When MnNaF₃ in Pnma, no. 62 is calculated with r2SCAN+U, the formation energy from the elements is -2.97 eV per atom.
When CoO2H (P63/mmc) is measured, the volume is 7.77 Å³/atom (diffraction). When CoO₂H in R3m, no. 160 is calculated with r2SCAN+U, the atomic volume is 7.7 Å³ per atom.
We ran r²SCAN on Al₄NiScSi₂ in R-3m, no. 166 and found that its net spin moment is 0.00 Bohr magnetons per atom.
We ran r²SCAN on YLuRb₂O₄ in P-3m1, no. 164 and found that its formation energy from the elements is -2.95 eV per atom.
We ran a test of r2SCAN's magnetic order (no splitting calculated) on K2CrO3 in Cmcm and found that its HSE06-calculated average altermagnetic (AM) splitting of opposite-spin bands is 0.000 eV.
We ran r²SCAN on B2 MgSc in Pm-3m, no. 221 (nonmagnetic calculation) and found that its ρ_calc is 2.47 g/cm3, its cohesive energy is 2.91 eV per atom and its density of states at the Fermi energy is 1.15 per eV per atom.
We ran r²SCAN on Ca2Co2Si in Immm and found that its shear modulus is 37 GPa and its Young's modulus is 95 GPa.
When LiHfIrAu in F-43m is calculated with r²SCAN, the ρ_calc is 14.72 g/cm3, the cohesive energy is 5.21 eV per atom and the density of states at the Fermi energy is 0.46 per eV per atom.
We ran LAK on ZnBa₂P₂ in Ibam, no. 72 and found that its theoretical band gap E_g is 1.18 eV.
When PtCoF₆ in R-3, no. 148 is calculated with PBE, the maximum on-site magnetic moment is 2.54 μB, the saturation magnetisation μ_0M_s is 0.33 T and the energy of the lowest non-ferromagnetic order relative to the ferromagnetic state is 4 meV per magnetic atom.
When GaOsMnMo in I-4m2, no. 119 is calculated with r²SCAN, the ρ_calc is 11.88 g/cm3, the cohesive energy is 5.00 eV per atom and the density of states at the Fermi energy is 0.64 per eV per atom.
We ran r2SCAN+D4 on PH4Cl in P4/nmm and found that its theoretical band gap E_g is 5.01 eV.
When TiMgTeO₆ in P4₂nm, no. 102 is calculated with r²SCAN, the ρ_calc is 5.05 g/cm3, the ΔE vs. competing phases is -18 meV per atom and the cohesive energy is 5.17 eV per atom.
Measurements on HgHo2O4 (C2/m) find a volume of 14.80 Å³/atom (diffraction). We ran r²SCAN on HgHo₂O₄ in C2/m, no. 12 and found that its atomic volume is 14.6 Å³ per atom.
We ran r²SCAN on Ag2Co2SnSe5 in C2 and found that its formation energy from the elements is -0.30 eV per atom.
When CdEuLi₂ in Fm-3m, no. 225 is calculated with r²SCAN, the ρ_calc is 4.89 g/cm3, the cohesive energy is 1.72 eV per atom and the density of states at the Fermi energy is 0.849 per eV per atom.